InGaN₂ [P4̄m2] / PET-OMAD-S (machine-learned potential) / shear modulus (Hill average) 69.92 GPa / Young's modulus (Hill average) 181.8 GPa / elastic constant C11 266.8 GPa / elastic constant C12 61.66 GPa / elastic constant C13 123.6 GPa / elastic constant C33 216.5 GPa
ScAlO₃ [Imma] / DFT-PBEsol / shear modulus (Hill average) 90.33 GPa / Young's modulus (Hill average) 236.2 GPa / Poisson's ratio (Hill average) 0.308 / longitudinal speed of sound in a polycrystal 8.798 km/s / transverse speed of sound in a polycrystal 4.637 km/s; vs experiment: ScAlO3 (Pnma): transverse speed of sound = 4.86 km/s (polycrystal, bulk density 4.15 g/cm3); ScAlO3 (perovskite, Pnma): shear modulus = 140 GPa (isotropic aggregate value), longitudinal speed of sound = 10.08 km/s (isotropic aggregate)
Ru [Fm3̄m] / CHGNet 0.3.0 (machine-learned potential) / shear modulus (Hill average) 43.85 GPa / Young's modulus (Hill average) 125.1 GPa / elastic constant C11 303.6 GPa / elastic constant C12 273.9 GPa / elastic constant C44 86.94 GPa / Poisson's ratio (Hill average) 0.426; vs experiment: Ru (hcp, P63/mmc): Young's modulus = 414 GPa (293 K, static), Poisson's ratio = 0.25 (298 K, annealed); Ru (hexagonal, P63/mmc): shear modulus = 170 GPa (293 K)
Ta2WC3 [C2/m] / PET-OMAD-S (machine-learned potential) / shear modulus (Hill average) 150.9 GPa / Young's modulus (Hill average) 392.3 GPa
Zr4TiO10 [R-3m] / rigid-ion Morse (force field) / shear modulus (Hill average) 138.6 GPa / Young's modulus (Hill average) 357.9 GPa / elastic constant C11 456.2 GPa / elastic constant C12 174.2 GPa / elastic constant C13 225.2 GPa / elastic constant C33 407.7 GPa
KCo₂Hg₉ [P6/mmm] / PET-OMat-S (machine-learned potential) / shear modulus (Hill average) 10.99 GPa / Young's modulus (Hill average) 29.56 GPa / elastic constant C11 50.73 GPa / elastic constant C12 35.66 GPa / elastic constant C13 19.57 GPa / elastic constant C33 41.58 GPa
cubic ScN / DFT-r2SCAN / shear modulus (Hill average) 169.5 GPa / Young's modulus (Hill average) 402.4 GPa / elastic constant C11 419.9 GPa / elastic constant C12 111.3 GPa / elastic constant C44 180.5 GPa
TiRuIrAl [P4mm] / PET-MAD-S 1.6 (machine-learned potential) / shear modulus (Hill average) 113.4 GPa / Young's modulus (Hill average) 285.8 GPa / elastic constant C11 360.0 GPa / elastic constant C12 138.2 GPa / elastic constant C13 99.66 GPa / elastic constant C33 394.0 GPa
rocksalt CdTe [Fm3̄m] / PET-OMat-S (machine-learned potential) / shear modulus (Hill average) 20.33 GPa / Young's modulus (Hill average) 52.48 GPa / elastic constant C11 78.91 GPa / elastic constant C12 23.32 GPa / elastic constant C44 16.45 GPa / Poisson's ratio (Hill average) 0.291; vs experiment: CdTe (F-43m): shear modulus = 14.2 GPa, Young's modulus = 38.4 GPa; CdTe (zincblende, F-43m): Poisson's ratio = 0.41
Al₄P₃As [Amm2] / DFT (LDA) / shear modulus (Hill average) 47.60 GPa / Young's modulus (Hill average) 120.3 GPa / Poisson's ratio (Hill average) 0.264 / Vickers hardness (empirical estimate) 7.187 GPa / longitudinal speed of sound in a polycrystal 7.300 km/s
K3BaSe2Br [P4/mmm] / PET-OMat-S (machine-learned potential) / shear modulus (Hill average) 8.60 GPa / Young's modulus (Hill average) 22.60 GPa / elastic constant C11 43.96 GPa / elastic constant C12 9.62 GPa / elastic constant C13 6.22 GPa / elastic constant C33 50.10 GPa
YN [P6₃/mmc], initially NiAs-type / r²SCAN+rVV10 / shear modulus (Hill average) 95.37 GPa / Young's modulus (Hill average) 238.6 GPa / energy relative to the rocksalt structure 362.5 meV/atom / Poisson's ratio (Hill average) 0.251 / longitudinal speed of sound in a polycrystal 7.069 km/s
K₂Ag₂SeTe [P4mm] / PBE+D3 / shear modulus (Hill average) 10.87 GPa / Young's modulus (Hill average) 28.50 GPa / elastic constant C11 47.70 GPa / elastic constant C12 5.95 GPa / elastic constant C13 19.26 GPa
Sr₂HfPbO₆ [P4/mmm] / DFT-PBEsol / shear modulus (Hill average) 80.63 GPa / Young's modulus (Hill average) 205.1 GPa / elastic constant C11 305.3 GPa / elastic constant C12 71.82 GPa / elastic constant C13 73.93 GPa
zinc-blende CdSe [F-43m], on the lattice of HgSe / MACE-MPA-0 (machine-learned potential) / shear modulus (Hill average) 13.22 GPa / Young's modulus (Hill average) 35.24 GPa / elastic constant C11 45.05 GPa / elastic constant C12 30.04 GPa / elastic constant C44 19.31 GPa / Poisson's ratio (Hill average) 0.332; vs experiment: CdSe (F-43m): Young's modulus = 53 GPa (film, on GaSb (211)B substrate, nanoindentation); unstrained CdSe (P63mc): shear modulus = 15.3 GPa, Poisson's ratio = 0.37
zuktamrurite (FeP₂) / DFT-PBE / shear modulus (Hill average) 154.5 GPa / Young's modulus (Hill average) 360.9 GPa / Poisson's ratio (Hill average) 0.168 / longitudinal speed of sound in a polycrystal 8.681 km/s / transverse speed of sound in a polycrystal 5.483 km/s
2H-Si / DFT-PBE / shear modulus (Hill average) 61.78 GPa / Young's modulus (Hill average) 150.3 GPa / elastic constant C11 181.2 GPa / elastic constant C12 48.35 GPa / elastic constant C13 32.76 GPa; vs experiment: Si (Fd-3m): shear modulus = 66.2 GPa; Si (diamond, Fd-3m): Young's modulus = 169 GPa (298 K, in the (111) plane)
zincblende SnGe / DFT-PBEsol / shear modulus (Hill average) 30.85 GPa / Young's modulus (Hill average) 77.40 GPa / elastic constant C11 82.01 GPa / elastic constant C12 37.79 GPa / elastic constant C44 38.56 GPa
CuGaC₂O₆ [R3̄] / DFT-PBEsol / shear modulus (Hill average) 25.80 GPa / Young's modulus (Hill average) 71.71 GPa / elastic constant C11 231.9 GPa / elastic constant C12 98.36 GPa / elastic constant C13 65.58 GPa
ScInO₃ [Cc] / MACE-MPA-0 (machine-learned potential) / shear modulus (Hill average) 65.86 GPa / Young's modulus (Hill average) 172.4 GPa / Poisson's ratio (Hill average) 0.309 / longitudinal speed of sound in a polycrystal 6.500 km/s / transverse speed of sound in a polycrystal 3.417 km/s / elastic Debye temperature 493.7 K
ZrTaSi₂ [P4/mmm] / PET-OMat-S (machine-learned potential) / shear modulus (Hill average) 53.10 GPa / Young's modulus (Hill average) 140.8 GPa / elastic constant C11 200.1 GPa / elastic constant C12 159.2 GPa / elastic constant C13 40.17 GPa / elastic constant C33 332.7 GPa
GeHfO4 [F-43m] / PBE+U / shear modulus (Hill average) 18.19 GPa / Young's modulus (Hill average) 51.26 GPa / elastic constant C11 109.8 GPa / elastic constant C12 86.00 GPa / elastic constant C44 24.19 GPa
hexagonal close-packed Zn / PET-OMat-S (machine-learned potential) (remark: doubtful: it relaxed to a cell whose proportions differ from the given one's by over 8%) / shear modulus (Hill average) 17.17 GPa / Young's modulus (Hill average) 47.30 GPa / elastic constant C11 105.6 GPa / elastic constant C12 52.23 GPa / elastic constant C13 61.92 GPa / elastic constant C33 59.96 GPa; vs experiment: shear modulus = 43 GPa (low reliability), Young's modulus = 100 GPa (hcp), C11 = 161 GPa (hcp), C12 = 34.2 GPa (hcp, single crystal, 298 K), C13 = 53 GPa (single crystal, 300 K), C33 = 62.3 GPa (hexagonal, single crystal)
HfPtS₄ [P2/m] / PET-MAD-S 1.6+D3(BJ) (machine-learned potential) / shear modulus (Hill average) 24.53 GPa / Young's modulus (Hill average) 61.00 GPa / Poisson's ratio (Hill average) 0.243
Cd₂PbP₂ [P4̄m2], fixed Mg₂PbP₂ cell / PET-MAD-S 1.6 (machine-learned potential) / shear modulus (Hill average) 14.83 GPa / Young's modulus (Hill average) 41.73 GPa / elastic constant C11 117.5 GPa / elastic constant C12 58.94 GPa / elastic constant C13 50.53 GPa / elastic constant C33 118.5 GPa
Ga₃SbAs₂ [P3m1] / SevenNet-0 (machine-learned potential) / shear modulus (Hill average) 18.69 GPa / Young's modulus (Hill average) 49.50 GPa / elastic constant C11 75.85 GPa / elastic constant C12 34.11 GPa / elastic constant C13 30.78 GPa / elastic constant C33 78.49 GPa
alpha-Zr [P6₃/mmc] / PET-OMat-S (machine-learned potential) / shear modulus (Hill average) 28.43 GPa / Young's modulus (Hill average) 77.07 GPa / elastic constant C11 121.9 GPa / elastic constant C12 76.35 GPa / elastic constant C13 61.84 GPa / elastic constant C33 157.7 GPa; vs experiment: shear modulus = 34.54 GPa (298 K, average of experimental values), Young's modulus = 99.284 GPa, C11 = 143 GPa (hcp, single crystal), C12 = 72.8 GPa (hcp, single crystal, 298 K), C13 = 65.88 GPa (α (hcp), single crystal, 298 K, adiabatic), C33 = 165 GPa (hcp, single crystal)
InGaSeTe [P6̄m2] / DFT (LDA) / shear modulus (Hill average) 17.49 GPa / Young's modulus (Hill average) 44.44 GPa / elastic constant C11 75.22 GPa / elastic constant C12 23.97 GPa / elastic constant C13 15.08 GPa / elastic constant C33 44.38 GPa
Al2SiO5 [Cmcm] / DFT-PBEsol / shear modulus (Hill average) 122.3 GPa / Young's modulus (Hill average) 310.1 GPa / energy relative to the P-1 structure 78.14 meV/atom; vs experiment: Al2SiO5 (sillimanite, Pnma): shear modulus = 91.5 GPa (single crystal, 298 K, isotropic aggregate value), Young's modulus = 235.9 GPa
Na₃NbS₄ [P4̄3m] / SevenNet-l3i5 (machine-learned potential) / shear modulus (Hill average) 2.09 GPa / Young's modulus (Hill average) 5.64 GPa / elastic constant C11 16.82 GPa / elastic constant C12 1.13 GPa / elastic constant C44 0.47 GPa / Poisson's ratio (Hill average) 0.352
La₂ScNb [Pmm2] / PET-OMat-S (machine-learned potential) / shear modulus (Hill average) 18.76 GPa / Young's modulus (Hill average) 49.48 GPa / Poisson's ratio (Hill average) 0.319 / longitudinal speed of sound in a polycrystal 3.331 km/s / transverse speed of sound in a polycrystal 1.718 km/s / elastic Debye temperature 190.6 K
Hg₇Se₂Te₅ [R3m] / Stillinger-Weber (force field) / shear modulus (Hill average) 15.35 GPa / Young's modulus (Hill average) 41.32 GPa / elastic constant C11 67.29 GPa / elastic constant C12 34.76 GPa / elastic constant C13 32.06 GPa / elastic constant C33 69.45 GPa